Relaxed structures from a DFT study of interstitial Fe in GeO2 (P3121)

They can include metastable forms and reference structures, such as a clean host or a free molecule. Learned potentials proposed many of the starting structures, and made any amorphous part.

A periodic cell (FeGe24O48, charge +3, atomic moments summing to 4.8 μB), relaxed in r2SCAN with forces of up to 0.15 eV/Å left:
73
Lattice="-4.9875 -8.6387 0 -9.9751 0 0 0 0 -11.3487" pbc="T T T"
Ge -13.66 -6.524 -11.313
Ge -8.608 -6.241 -11.31
Ge -5.965 -2.069 -11.286
O -9.242 -4.678 -10.799
O -6.564 -0.481 -10.801
O -1.675 -0.358 -10.832
O -4.323 -4.923 -10.74
O -11.464 -3.164 -10.294
O -8.825 -7.396 -9.997
O -6.431 -3.147 -9.953
O -13.721 -7.534 -9.923
Ge -10.354 -4.392 -9.475
Ge -2.784 -0.049 -9.453
Ge -5.43 -4.443 -9.351
Ge -7.651 -0.206 -9.43
O -11.415 -5.73 -9.07
O -8.799 -1.47 -8.995
O -3.811 -1.415 -9.031
O -6.4 -5.824 -8.946
O -4.306 -4.001 -8.076
O -11.732 -8.371 -7.998
O -6.805 -8.395 -7.998
O -9.528 -3.93 -8
Ge -11.201 -6.738 -7.609
Ge -3.767 -2.4 -7.564
Ge -6.194 -6.819 -7.486
Ge -8.718 -2.439 -7.519
O -9.492 -6.835 -7.174
O -4.503 -6.976 -7.056
O -7.066 -2.685 -6.976
O -2.102 -2.643 -6.998
O -11.977 -5.99 -6.215
O -7.012 -5.999 -6.151
O -4.575 -1.632 -6.212
O -9.536 -1.659 -6.149
Ge -8.726 -6.096 -5.784
Ge -1.257 -1.729 -5.777
Ge -3.676 -6.19 -5.711
Ge -6.227 -1.868 -5.64
O -4.302 -4.595 -5.272
O -9.306 -4.486 -5.294
O -6.796 -0.275 -5.162
O -1.784 -0.15 -5.246
O -8.943 -7.078 -4.309
O -13.824 -7.154 -4.237
O -6.274 -2.887 -4.188
O -11.359 -2.806 -4.188
Ge -7.833 -8.356 -3.888
Ge -12.777 -8.484 -3.768
Ge -10.135 -4.188 -3.79
Ge -5.222 -4.239 -3.808
O -3.706 -1.217 -3.452
O -11.318 -5.362 -3.251
O -8.762 -1.227 -3.259
O -6.254 -5.494 -3.177
Ge -2.759 -2.575 -2.946
O -3.886 -3.886 -2.606
O -6.859 -8.155 -2.439
O -9.131 -3.834 -2.406
O -11.814 -8.053 -2.342
Ge -6.149 -6.657 -1.865
Ge -11.15 -6.497 -1.903
Ge -8.387 -2.305 -1.925
O -4.514 -7.105 -1.382
O -9.509 -6.789 -1.381
O -1.815 -2.66 -1.424
O -6.726 -2.578 -1.45
O -12.173 -5.724 -0.6
O -9.224 -1.664 -0.471
O -6.933 -5.996 -0.435
Fe -3.091 -3.667 -0.211
O -4.23 -2.254 -0.241
Ge -10.89 -1.812 -0.043

A periodic cell (FeGe24O48, charge +3, atomic moments summing to 4.8 μB), relaxed in r2SCAN with forces of up to 0.18 eV/Å left:
73
Lattice="-4.9875 -8.6387 0 -9.9751 0 0 0 0 -11.3487" pbc="T T T"
Ge -3.676 -6.243 -11.267
Ge -6.182 -1.903 -11.339
Ge -1.116 -1.879 -11.336
O -1.824 -0.293 -10.986
O -9.275 -4.578 -10.887
O -6.797 -0.312 -10.897
O -4.366 -4.679 -10.848
O -8.795 -7.215 -9.948
O -11.323 -2.893 -9.915
O -6.375 -2.929 -9.909
O -13.79 -7.235 -9.807
Ge -12.749 -8.624 -9.459
Ge -7.767 -8.58 -9.532
Ge -10.257 -4.218 -9.457
Ge -5.285 -4.211 -9.412
O -11.269 -5.605 -9.041
O -3.819 -1.236 -8.952
O -8.798 -1.306 -8.949
O -6.344 -5.503 -8.799
O -6.66 -8.272 -8.168
O -11.707 -8.271 -8.067
O -9.258 -3.923 -8.028
O -4.217 -3.895 -8.044
Ge -10.972 -6.722 -7.729
Ge -6.087 -6.729 -7.607
Ge -8.538 -2.381 -7.582
Ge -3.571 -2.321 -7.589
O -9.297 -6.922 -7.209
O -6.862 -2.643 -7.101
O -1.89 -2.602 -7.145
O -4.58 -7.059 -6.691
O -11.715 -6.043 -6.236
O -9.347 -1.701 -6.138
O -4.347 -1.688 -6.111
O -6.902 -6.415 -5.969
Ge -8.697 -6.362 -5.665
Ge -13.335 -6.186 -5.687
Ge -11.004 -2.07 -5.726
Ge -6.043 -1.966 -5.699
O -4.039 -4.667 -5.156
O -6.691 -0.415 -5.158
O -9.146 -4.775 -5.1
O -1.71 -0.466 -5.133
Fe -5.705 -7.431 -4.668
O -8.98 -7.527 -4.357
O -13.74 -7.391 -4.34
O -11.28 -3.078 -4.322
O -6.24 -3.081 -4.324
Ge -10.244 -4.388 -3.751
Ge -5.091 -4.279 -3.785
Ge -2.988 -0.217 -3.84
Ge -7.69 -0.142 -3.747
O -5.977 -5.826 -3.432
O -11.333 -5.713 -3.338
O -8.839 -1.383 -3.304
O -3.903 -1.52 -3.211
O -6.597 -8.125 -2.867
O -11.782 -8.304 -2.33
O -4.246 -4.065 -2.267
O -9.269 -4.002 -2.339
Ge -11.187 -6.712 -1.874
Ge -8.638 -2.427 -1.863
Ge -6.136 -6.711 -1.82
Ge -3.637 -2.498 -1.725
O -9.502 -6.934 -1.408
O -6.943 -2.608 -1.424
O -1.921 -2.569 -1.411
O -4.525 -7.056 -1.265
O -7.062 -5.913 -0.604
O -12.019 -5.969 -0.513
O -9.422 -1.66 -0.484
O -4.474 -1.716 -0.405
Ge -8.725 -6.17 -0.022

A periodic cell (FeGe24O48, charge +2, atomic moments summing to 3.9 μB), relaxed in r2SCAN:
73
Lattice="-4.9875 -8.6387 0 -9.9751 0 0 0 0 -11.3487" pbc="T T T"
Ge -5.994 -1.935 -11.25
Ge -11.003 -1.949 -11.218
O -9.208 -4.732 -10.866
O -4.265 -4.735 -10.899
O -6.696 -0.382 -10.851
O -1.667 -0.383 -10.783
O -13.765 -7.352 -9.965
O -8.803 -7.382 -9.978
O -11.33 -3.13 -9.986
O -6.262 -3.028 -9.904
Ge -10.243 -4.431 -9.462
Ge -5.257 -4.412 -9.472
Ge -7.745 -0.044 -9.463
Ge -2.764 -0.037 -9.425
O -11.314 -5.738 -8.995
O -6.311 -5.742 -9.009
O -8.788 -1.403 -9.038
O -3.791 -1.403 -8.996
O -9.265 -4.001 -8.056
O -4.271 -4.046 -8.051
O -11.757 -8.353 -8.029
O -6.777 -8.328 -7.993
Ge -11.135 -6.773 -7.573
Ge -6.11 -6.748 -7.572
Ge -3.683 -2.461 -7.587
Ge -8.604 -2.43 -7.612
O -4.441 -6.981 -7.073
O -9.433 -6.948 -7.138
O -6.958 -2.693 -7.059
O -2.013 -2.747 -7.055
O -9.455 -1.659 -6.255
O -6.926 -6.007 -6.183
O -4.46 -1.713 -6.185
O -11.913 -6.077 -6.145
Ge -8.625 -6.166 -5.792
Ge -1.156 -1.877 -5.821
Ge -3.627 -6.262 -5.685
Ge -6.134 -1.953 -5.689
O -9.245 -4.593 -5.281
O -4.21 -4.674 -5.191
O -6.784 -0.39 -5.206
O -1.775 -0.331 -5.219
O -13.816 -7.324 -4.268
O -8.867 -7.167 -4.331
O -6.269 -2.953 -4.234
O -11.062 -2.778 -4.217
Ge -7.878 -8.522 -3.908
Ge -12.689 -8.578 -3.784
Ge -10.156 -4.304 -3.817
Ge -5.196 -4.274 -3.787
O -6.261 -5.576 -3.265
O -11.269 -5.544 -3.287
O -3.79 -1.26 -3.294
O -8.749 -1.263 -3.113
Fe -10.729 -1.328 -2.851
O -6.673 -8.218 -2.567
O -11.649 -8.226 -2.42
O -9.147 -3.935 -2.405
O -4.12 -3.907 -2.415
Ge -11.048 -6.651 -1.908
Ge -6.044 -6.651 -1.898
Ge -3.61 -2.321 -1.884
Ge -8.415 -2.468 -1.778
O -9.367 -6.918 -1.461
O -1.838 -2.337 -1.476
O -4.394 -7.004 -1.421
O -6.745 -2.647 -1.359
O -6.891 -6.086 -0.474
O -11.887 -5.993 -0.505
O -9.346 -1.738 -0.453
O -4.325 -1.681 -0.422
Ge -13.55 -6.29 -0.006
Ge -8.573 -6.303 -0.003

A periodic cell (FeGe24O48, charge +2, atomic moments summing to 3.9 μB), relaxed in r2SCAN with forces of up to 0.12 eV/Å left:
73
Lattice="-4.9875 -8.6387 0 -9.9751 0 0 0 0 -11.3487" pbc="T T T"
Ge -11.271 -2.247 -11.347
Ge -6.104 -1.902 -11.337
O -9.247 -4.676 -10.852
O -4.173 -4.538 -10.801
O -1.654 -0.556 -10.781
O -6.718 -0.322 -10.849
O -13.75 -7.377 -10.132
O -8.703 -7.321 -10.001
O -11.39 -3.186 -9.898
O -6.324 -2.952 -9.938
Ge -12.636 -8.628 -9.39
Ge -10.224 -4.424 -9.403
Ge -5.264 -4.247 -9.409
Ge -2.741 -0.007 -9.415
O -11.225 -5.795 -8.959
O -6.209 -5.68 -9.034
O -8.787 -1.278 -9.004
O -3.776 -1.341 -8.976
O -6.632 -8.264 -8.099
O -11.706 -8.296 -7.956
O -9.23 -3.941 -8.042
O -4.263 -3.92 -8.005
Ge -6.044 -6.681 -7.578
Ge -8.61 -2.357 -7.586
Ge -11.028 -6.737 -7.47
Ge -3.606 -2.359 -7.525
O -9.342 -6.968 -7.051
O -4.355 -6.894 -7.121
O -6.923 -2.558 -7.13
O -1.924 -2.572 -7.075
O -6.863 -5.981 -6.187
O -9.398 -1.657 -6.175
O -4.444 -1.62 -6.164
O -11.863 -5.984 -6.121
Ge -13.556 -6.21 -5.681
Ge -8.522 -6.245 -5.654
Ge -11.068 -1.897 -5.669
Ge -6.128 -1.862 -5.713
O -9.173 -4.672 -5.207
O -4.199 -4.622 -5.229
O -6.737 -0.3 -5.173
O -1.698 -0.326 -5.152
O -13.789 -7.246 -4.263
O -11.252 -2.968 -4.277
O -6.336 -2.934 -4.318
O -8.725 -7.273 -4.231
Ge -5.289 -4.276 -3.896
Ge -12.752 -8.588 -3.79
Ge -7.707 -8.628 -3.758
Ge -10.228 -4.325 -3.841
O -6.307 -5.647 -3.438
O -11.263 -5.66 -3.347
O -3.782 -1.321 -3.311
O -8.84 -1.247 -3.251
O -9.242 -3.971 -2.398
O -4.4 -3.972 -2.391
O -11.818 -8.222 -2.324
O -6.702 -8.222 -2.329
Ge -6.163 -6.578 -1.977
Ge -8.609 -2.408 -1.953
Ge -11.051 -6.689 -1.94
Ge -3.719 -2.417 -1.944
O -9.397 -6.956 -1.414
O -2.063 -2.8 -1.448
O -6.972 -2.58 -1.369
O -4.516 -6.904 -1.252
O -9.622 -1.748 -0.58
O -11.839 -5.889 -0.545
O -6.929 -5.91 -0.54
O -4.438 -1.686 -0.506
Fe -14.858 -8.474 -0.063
Ge -8.59 -6.221 -0.028
Ge -3.499 -6.032 0

A periodic cell (FeGe24O48, charge +1, atomic moments summing to 3 μB), relaxed in r2SCAN with forces of up to 0.18 eV/Å left:
73
Lattice="-4.9875 -8.6387 0 -9.9751 0 0 0 0 -11.3487" pbc="T T T"
Ge -6.297 -2.256 -11.347
Ge -1.123 -1.884 -11.329
Fe -9.712 -8.535 -11.242
O -4.198 -4.693 -10.829
O -9.194 -4.478 -10.84
O -6.638 -0.574 -10.785
O -1.728 -0.298 -10.849
O -13.694 -7.352 -9.991
O -8.721 -7.215 -10.035
O -6.429 -3.246 -9.917
O -11.314 -2.924 -9.916
Ge -7.716 -8.613 -9.418
Ge -5.221 -4.437 -9.41
Ge -10.259 -4.243 -9.424
Ge -7.702 -0.033 -9.43
O -6.194 -5.831 -8.977
O -11.23 -5.653 -9.015
O -8.755 -1.356 -8.971
O -3.834 -1.291 -8.963
O -11.64 -8.266 -8.079
O -6.755 -8.328 -7.973
O -4.25 -3.959 -8.026
O -9.251 -3.941 -8.011
Ge -11.05 -6.679 -7.579
Ge -3.624 -2.375 -7.562
Ge -6.055 -6.782 -7.494
Ge -8.592 -2.382 -7.531
O -9.374 -6.921 -7.095
O -6.908 -2.594 -7.074
O -1.939 -2.599 -7.099
O -4.377 -7.013 -7.029
O -11.875 -5.982 -6.183
O -6.889 -6 -6.152
O -9.43 -1.662 -6.156
O -4.41 -1.688 -6.136
Ge -13.534 -6.254 -5.653
Ge -8.569 -6.237 -5.676
Ge -6.092 -1.905 -5.666
Ge -1.135 -1.905 -5.689
O -9.197 -4.657 -5.205
O -4.199 -4.674 -5.208
O -6.729 -0.339 -5.177
O -1.742 -0.341 -5.15
O -8.781 -7.27 -4.253
O -11.327 -2.987 -4.3
O -6.284 -2.974 -4.272
O -13.725 -7.272 -4.222
Ge -10.284 -4.328 -3.86
Ge -7.749 -8.611 -3.758
Ge -5.243 -4.32 -3.832
Ge -7.728 -0.001 -3.761
O -11.275 -5.707 -3.378
O -6.257 -5.68 -3.366
O -8.801 -1.331 -3.326
O -3.841 -1.268 -3.233
O -9.379 -3.986 -2.377
O -4.259 -3.969 -2.394
O -11.689 -8.288 -2.349
O -6.78 -8.233 -2.324
Ge -11.088 -6.682 -1.931
Ge -6.051 -6.679 -1.93
Ge -8.712 -2.417 -1.945
Ge -3.635 -2.407 -1.907
O -7.054 -2.8 -1.47
O -4.396 -6.956 -1.408
O -1.985 -2.591 -1.355
O -9.439 -6.952 -1.23
O -6.832 -5.829 -0.568
O -11.879 -5.992 -0.512
O -4.619 -1.81 -0.515
O -9.436 -1.663 -0.519
Ge -13.549 -6.25 -0.015
Ge -8.478 -5.982 -0.012

A periodic cell (FeGe24O48, charge +1, atomic moments summing to 4.5 μB), relaxed in r2SCAN with forces of up to 0.14 eV/Å left:
73
Lattice="-4.9875 -8.6387 0 -9.9751 0 0 0 0 -11.3487" pbc="T T T"
Fe -9.815 -8.514 -11.287
Ge -1.116 -1.905 -11.328
O -1.755 -0.327 -10.852
O -4.223 -4.682 -10.845
O -9.186 -4.529 -10.823
O -6.657 -0.549 -10.769
O -8.739 -7.335 -10.065
O -13.73 -7.33 -9.977
O -6.416 -3.204 -9.909
O -11.318 -2.945 -9.916
Ge -7.631 -8.616 -9.359
Ge -5.235 -4.431 -9.416
Ge -10.26 -4.261 -9.416
Ge -7.745 -0.011 -9.401
O -6.225 -5.812 -8.961
O -11.214 -5.688 -9.017
O -8.779 -1.354 -8.962
O -3.8 -1.265 -8.978
O -11.63 -8.274 -8.079
O -9.251 -3.95 -8.006
O -4.252 -3.949 -8.039
O -6.665 -8.324 -7.932
Ge -11.027 -6.692 -7.564
Ge -3.626 -2.367 -7.577
Ge -6.017 -6.744 -7.465
Ge -8.598 -2.387 -7.524
O -9.339 -6.925 -7.103
O -6.91 -2.598 -7.08
O -1.939 -2.579 -7.114
O -4.33 -6.966 -7.038
O -11.832 -5.978 -6.165
O -4.416 -1.667 -6.161
O -6.869 -5.981 -6.125
O -9.428 -1.656 -6.15
Ge -8.558 -6.224 -5.673
Ge -6.091 -1.909 -5.672
Ge -1.138 -1.89 -5.695
Ge -13.495 -6.239 -5.637
O -4.18 -4.666 -5.198
O -9.196 -4.644 -5.215
O -6.727 -0.344 -5.173
O -1.738 -0.322 -5.158
O -11.335 -2.972 -4.307
O -6.281 -2.98 -4.279
O -13.724 -7.276 -4.224
O -8.788 -7.256 -4.249
Ge -10.288 -4.316 -3.872
Ge -7.756 -8.605 -3.771
Ge -5.246 -4.329 -3.832
Ge -7.738 -0.015 -3.763
O -11.305 -5.683 -3.399
O -6.268 -5.682 -3.357
O -8.816 -1.34 -3.324
O -3.844 -1.273 -3.255
O -9.379 -3.999 -2.382
O -4.268 -3.979 -2.385
O -11.701 -8.285 -2.346
O -6.803 -8.242 -2.318
Ge -11.123 -6.659 -1.956
Ge -6.051 -6.696 -1.932
Ge -8.716 -2.43 -1.945
Ge -3.618 -2.418 -1.936
O -7.047 -2.795 -1.473
O -4.392 -6.969 -1.413
O -1.971 -2.604 -1.365
O -9.475 -6.984 -1.227
O -4.625 -1.753 -0.558
O -11.886 -5.992 -0.507
O -6.829 -5.871 -0.546
O -9.421 -1.685 -0.501
Ge -13.563 -6.242 -0.017
Ge -8.476 -6.031 0
Ge -6.3 -2.24 -0.005

A periodic cell (FeGe24O48, atomic moments summing to 2 μB), relaxed in r2SCAN with forces of up to 0.25 eV/Å left:
73
Lattice="-4.9875 -8.6387 0 -9.9751 0 0 0 0 -11.3487" pbc="T T T"
Ge -6.096 -1.914 -11.294
Fe -12.137 -5.013 -11.064
O -1.792 -0.439 -10.889
O -6.813 -0.377 -10.828
O -4.113 -4.785 -10.724
O -8.733 -4.598 -10.567
O -11.25 -3.263 -10.206
O -8.924 -7.375 -10.097
O -14.125 -7.589 -10.046
O -6.219 -2.962 -9.89
Ge -7.834 -8.621 -9.542
Ge -7.908 -0.061 -9.469
Ge -9.985 -4.273 -9.395
Ge -5.204 -4.319 -9.411
O -11.184 -5.57 -9.065
O -3.82 -1.354 -8.995
O -6.311 -5.597 -8.941
O -8.788 -1.492 -8.938
O -6.82 -8.253 -8.139
O -11.895 -8.189 -8.096
O -4.214 -3.949 -7.987
O -9.306 -3.915 -7.821
Ge -11.166 -6.654 -7.651
Ge -6.152 -6.72 -7.601
Ge -3.603 -2.357 -7.556
Ge -8.556 -2.369 -7.423
O -4.485 -6.969 -7.086
O -9.497 -6.902 -7.149
O -1.899 -2.556 -7.141
O -6.875 -2.56 -6.987
O -11.982 -5.91 -6.27
O -6.98 -6.059 -6.187
O -4.385 -1.677 -6.125
O -9.403 -1.595 -6.086
Ge -8.662 -6.257 -5.729
Ge -3.653 -6.223 -5.716
Ge -1.127 -1.873 -5.706
Ge -6.039 -1.906 -5.567
O -1.852 -0.342 -5.265
O -9.162 -4.653 -5.191
O -4.338 -4.696 -5.17
O -6.628 -0.316 -5.088
O -8.921 -7.37 -4.376
O -13.724 -7.261 -4.295
O -11.276 -2.945 -4.307
O -6.318 -2.996 -4.21
Ge -10.197 -4.245 -3.826
Ge -2.853 -0.022 -3.841
Ge -12.665 -8.535 -3.725
Ge -5.343 -4.396 -3.744
O -6.426 -5.699 -3.29
O -11.176 -5.629 -3.343
O -3.894 -1.363 -3.344
O -8.701 -1.245 -3.255
O -6.724 -8.406 -2.507
O -4.32 -3.993 -2.355
O -9.215 -3.887 -2.399
O -11.698 -8.12 -2.288
Ge -10.653 -6.718 -2.05
Ge -6.281 -6.804 -1.896
Ge -3.695 -2.403 -1.932
Ge -8.547 -2.341 -1.889
O -8.956 -7.084 -1.716
O -4.595 -7.1 -1.509
O -2.024 -2.721 -1.427
O -6.9 -2.612 -1.359
O -10.64 -5.837 -0.476
O -9.441 -1.69 -0.508
O -4.44 -1.674 -0.502
O -6.947 -6.089 -0.438
Ge -13.64 -6.566 -0.117
Ge -8.714 -6.197 -0.09
Ge -1.145 -1.957 -0.091

A periodic cell (FeGe24O48, charge +2, atomic moments summing to 3.9 μB), relaxed in r2SCAN with forces of up to 0.13 eV/Å left:
73
Lattice="-4.9875 -8.6387 0 -9.9751 0 0 0 0 -11.3487" pbc="T T T"
Fe -9.81 -8.525 -11.282
Ge -1.119 -1.917 -11.33
O -1.754 -0.339 -10.853
O -4.226 -4.69 -10.845
O -9.189 -4.557 -10.818
O -6.653 -0.558 -10.766
O -8.722 -7.349 -10.08
O -13.717 -7.342 -9.983
O -6.407 -3.207 -9.921
O -11.306 -2.958 -9.922
Ge -7.616 -8.621 -9.363
Ge -5.227 -4.426 -9.415
Ge -10.257 -4.27 -9.409
Ge -7.74 -0.018 -9.398
O -6.217 -5.802 -8.96
O -11.204 -5.697 -9.019
O -8.768 -1.361 -8.966
O -3.795 -1.251 -8.982
O -11.62 -8.275 -8.09
O -9.243 -3.949 -8.011
O -4.249 -3.929 -8.047
O -6.671 -8.305 -7.94
Ge -11.029 -6.695 -7.56
Ge -3.627 -2.352 -7.576
Ge -6.019 -6.73 -7.464
Ge -8.596 -2.387 -7.522
O -9.343 -6.925 -7.103
O -6.91 -2.595 -7.08
O -1.942 -2.564 -7.12
O -4.337 -6.963 -7.035
O -11.839 -5.984 -6.168
O -9.431 -1.658 -6.153
O -4.42 -1.661 -6.164
O -6.874 -5.983 -6.124
Ge -8.561 -6.229 -5.673
Ge -6.093 -1.909 -5.672
Ge -1.139 -1.893 -5.696
Ge -13.499 -6.24 -5.636
O -4.181 -4.667 -5.197
O -9.195 -4.648 -5.218
O -6.722 -0.342 -5.173
O -1.742 -0.328 -5.157
O -11.328 -2.975 -4.307
O -6.277 -2.975 -4.276
O -13.71 -7.268 -4.215
O -8.786 -7.258 -4.248
Ge -10.277 -4.311 -3.874
Ge -7.755 -8.606 -3.775
Ge -5.246 -4.326 -3.835
Ge -7.725 -0.007 -3.764
O -11.283 -5.68 -3.39
O -6.268 -5.675 -3.352
O -8.801 -1.328 -3.318
O -3.847 -1.262 -3.242
O -9.374 -3.988 -2.383
O -4.277 -3.974 -2.382
O -11.692 -8.277 -2.342
O -6.813 -8.239 -2.316
Ge -11.134 -6.652 -1.953
Ge -6.058 -6.697 -1.939
Ge -8.717 -2.421 -1.948
Ge -3.626 -2.418 -1.94
O -7.054 -2.785 -1.462
O -4.409 -6.966 -1.404
O -1.99 -2.603 -1.357
O -9.495 -6.98 -1.21
O -6.856 -5.886 -0.554
O -4.635 -1.756 -0.561
O -11.897 -5.996 -0.507
O -9.431 -1.693 -0.504
Ge -13.57 -6.248 -0.015
Ge -8.486 -6.045 -0.001
Ge -6.301 -2.24 -0.005

A periodic cell (FeGe24O48, charge +2, atomic moments summing to 3.9 μB), relaxed in r2SCAN:
73
Lattice="-4.9875 -8.6387 0 -9.9751 0 0 0 0 -11.3487" pbc="T T T"
Ge -11.048 -1.985 -11.346
O -9.131 -4.701 -10.834
O -4.123 -4.728 -10.833
O -1.674 -0.413 -10.826
O -6.672 -0.414 -10.68
Fe -10.729 -7.305 -10.407
O -8.751 -7.379 -10.14
O -13.789 -7.386 -9.977
O -11.274 -3.103 -9.976
O -6.266 -3.056 -9.987
Ge -5.208 -4.364 -9.467
Ge -2.719 -0.064 -9.465
Ge -10.156 -4.333 -9.434
Ge -7.892 -0.114 -9.353
O -11.059 -5.863 -9.037
O -6.288 -5.681 -9.023
O -3.85 -1.316 -8.986
O -8.873 -1.476 -8.933
O -4.228 -3.965 -8.057
O -11.794 -8.298 -8.022
O -6.796 -8.246 -8.041
O -9.265 -4.037 -7.96
Ge -6.157 -6.677 -7.563
Ge -3.647 -2.377 -7.564
Ge -8.64 -2.462 -7.459
Ge -11.151 -6.76 -7.431
O -4.48 -6.902 -7.073
O -6.943 -2.625 -7.061
O -1.956 -2.554 -7.106
O -9.479 -6.99 -6.987
O -12.005 -5.879 -6.201
O -6.985 -5.939 -6.196
O -4.458 -1.653 -6.179
O -9.453 -1.668 -6.123
Ge -3.701 -6.158 -5.671
Ge -6.127 -1.876 -5.678
Ge -1.179 -1.846 -5.685
Ge -8.631 -6.201 -5.638
O -6.781 -0.29 -5.26
O -9.287 -4.626 -5.201
O -4.282 -4.572 -5.2
O -1.802 -0.266 -5.229
O -13.787 -7.224 -4.267
O -11.325 -2.876 -4.259
O -8.807 -7.22 -4.204
O -6.329 -2.88 -4.24
Ge -12.744 -8.574 -3.829
Ge -7.756 -8.577 -3.787
Ge -10.254 -4.184 -3.792
Ge -5.27 -4.207 -3.779
O -6.271 -5.594 -3.348
O -11.34 -5.481 -3.255
O -3.793 -1.275 -3.286
O -8.799 -1.235 -3.273
O -11.639 -8.23 -2.478
O -6.7 -8.243 -2.405
O -9.212 -3.887 -2.395
O -4.277 -3.886 -2.352
Ge -11 -6.668 -2.032
Ge -5.993 -6.692 -2.009
Ge -8.573 -2.32 -1.905
Ge -3.578 -2.336 -1.896
O -4.318 -6.935 -1.502
O -9.345 -6.883 -1.445
O -1.915 -2.637 -1.401
O -6.895 -2.547 -1.426
O -6.736 -5.996 -0.538
O -4.396 -1.624 -0.479
O -11.816 -6.298 -0.423
O -9.369 -1.708 -0.445
Ge -8.405 -6.17 -0.117
Ge -13.593 -6.312 -0.026
Ge -6.046 -1.982 -0.003

A periodic cell (FeGe24O48, charge +2, atomic moments summing to 3.9 μB), relaxed in r2SCAN:
73
Lattice="-4.9875 -8.6387 0 -9.9751 0 0 0 0 -11.3487" pbc="T T T"
O -1.708 -0.362 -10.858
O -4.23 -4.707 -10.832
O -9.106 -4.638 -10.832
O -6.737 -0.43 -10.805
Fe -10.737 -7.318 -10.402
O -13.871 -7.39 -9.974
O -8.728 -7.34 -10.004
O -11.265 -3.009 -9.976
O -6.312 -3.02 -9.949
Ge -10.151 -4.248 -9.451
Ge -5.264 -4.338 -9.433
Ge -7.895 -0.098 -9.44
Ge -2.694 -0.059 -9.435
O -11.078 -5.744 -9.069
O -6.313 -5.68 -8.988
O -3.807 -1.335 -8.981
O -8.866 -1.414 -8.89
O -11.59 -8.192 -8.321
O -6.723 -8.29 -8.027
O -9.245 -3.992 -7.975
O -4.246 -3.966 -8.044
Ge -6.125 -6.704 -7.552
Ge -3.619 -2.392 -7.561
Ge -11.09 -6.69 -7.503
Ge -8.61 -2.435 -7.447
O -4.437 -6.923 -7.093
O -6.909 -2.602 -7.072
O -1.935 -2.606 -7.096
O -9.436 -6.96 -7.014
O -6.942 -5.995 -6.161
O -11.968 -5.939 -6.205
O -4.422 -1.662 -6.17
O -9.437 -1.686 -6.094
Ge -3.667 -6.201 -5.678
Ge -6.088 -1.9 -5.667
Ge -1.161 -1.898 -5.671
Ge -8.601 -6.227 -5.625
O -6.774 -0.322 -5.263
O -9.262 -4.656 -5.183
O -4.256 -4.62 -5.201
O -1.796 -0.323 -5.209
O -13.78 -7.265 -4.276
O -11.327 -2.943 -4.258
O -8.803 -7.253 -4.197
O -6.303 -2.925 -4.249
Ge -12.75 -8.623 -3.834
Ge -7.779 -8.634 -3.792
Ge -5.256 -4.263 -3.787
Ge -10.252 -4.244 -3.781
O -6.287 -5.63 -3.364
O -11.315 -5.563 -3.253
O -8.792 -1.305 -3.298
O -3.829 -1.321 -3.29
O -11.699 -8.265 -2.445
O -6.762 -8.275 -2.386
O -9.242 -3.938 -2.365
O -4.258 -3.946 -2.361
Ge -11.104 -6.698 -1.956
Ge -6.055 -6.719 -2.01
Ge -8.586 -2.367 -1.906
Ge -3.599 -2.38 -1.898
O -4.389 -6.95 -1.482
O -6.915 -2.644 -1.431
O -1.923 -2.625 -1.414
O -9.551 -7.015 -1.142
O -6.811 -5.985 -0.569
O -9.379 -1.692 -0.471
O -4.421 -1.688 -0.479
O -11.929 -6.236 -0.39
Ge -3.713 -6.291 -0.008
Ge -8.437 -6.168 -0.02
Ge -6.082 -2.016 -0.024
Ge -11.067 -1.929 -0.026

A periodic cell (FeGe24O48, charge +1, atomic moments summing to 3 μB), relaxed in r2SCAN with forces of up to 0.14 eV/Å left:
73
Lattice="-4.9875 -8.6387 0 -9.9751 0 0 0 0 -11.3487" pbc="T T T"
Ge -11.08 -1.977 -11.34
O -4.161 -4.712 -10.854
O -9.145 -4.651 -10.841
O -1.705 -0.398 -10.841
O -6.725 -0.412 -10.73
Fe -10.77 -7.257 -10.408
O -8.748 -7.338 -10.074
O -13.842 -7.364 -9.968
O -11.294 -3.07 -9.952
O -6.283 -3.041 -9.967
Ge -5.216 -4.35 -9.466
Ge -2.728 -0.036 -9.458
Ge -10.171 -4.314 -9.428
Ge -7.873 -0.059 -9.363
O -11.099 -5.809 -9
O -6.282 -5.673 -9.003
O -3.833 -1.316 -8.976
O -8.861 -1.425 -8.922
O -4.215 -3.966 -8.064
O -11.766 -8.292 -8.014
O -6.762 -8.262 -8.04
O -9.249 -4.01 -7.968
Ge -6.121 -6.692 -7.566
Ge -3.62 -2.383 -7.568
Ge -8.614 -2.437 -7.476
Ge -11.122 -6.745 -7.431
O -4.442 -6.923 -7.076
O -6.917 -2.629 -7.072
O -1.93 -2.573 -7.105
O -9.443 -6.997 -6.995
O -6.94 -5.969 -6.179
O -11.972 -5.905 -6.157
O -4.43 -1.68 -6.164
O -9.424 -1.68 -6.108
Ge -3.672 -6.196 -5.656
Ge -6.105 -1.901 -5.676
Ge -1.149 -1.874 -5.681
Ge -8.594 -6.225 -5.639
O -9.247 -4.65 -5.194
O -4.281 -4.618 -5.187
O -6.772 -0.325 -5.243
O -1.786 -0.303 -5.209
O -13.796 -7.274 -4.265
O -11.318 -2.922 -4.27
O -8.802 -7.258 -4.218
O -6.327 -2.921 -4.249
Ge -12.757 -8.628 -3.821
Ge -7.768 -8.621 -3.783
Ge -5.285 -4.258 -3.776
Ge -10.254 -4.237 -3.802
O -6.304 -5.633 -3.346
O -11.342 -5.544 -3.302
O -8.818 -1.292 -3.278
O -3.809 -1.323 -3.294
O -11.664 -8.278 -2.465
O -6.731 -8.28 -2.388
O -9.239 -3.933 -2.384
O -4.288 -3.932 -2.352
Ge -11.037 -6.701 -2.031
Ge -6.051 -6.715 -1.981
Ge -8.6 -2.364 -1.892
Ge -3.606 -2.374 -1.889
O -4.371 -6.952 -1.491
O -9.374 -6.916 -1.452
O -1.938 -2.653 -1.394
O -6.919 -2.594 -1.419
O -11.861 -6.253 -0.462
O -6.805 -6 -0.533
O -9.401 -1.714 -0.454
O -4.425 -1.653 -0.483
Ge -8.483 -6.17 -0.096
Ge -3.645 -6.305 -0.031
Ge -6.085 -1.974 -0.001
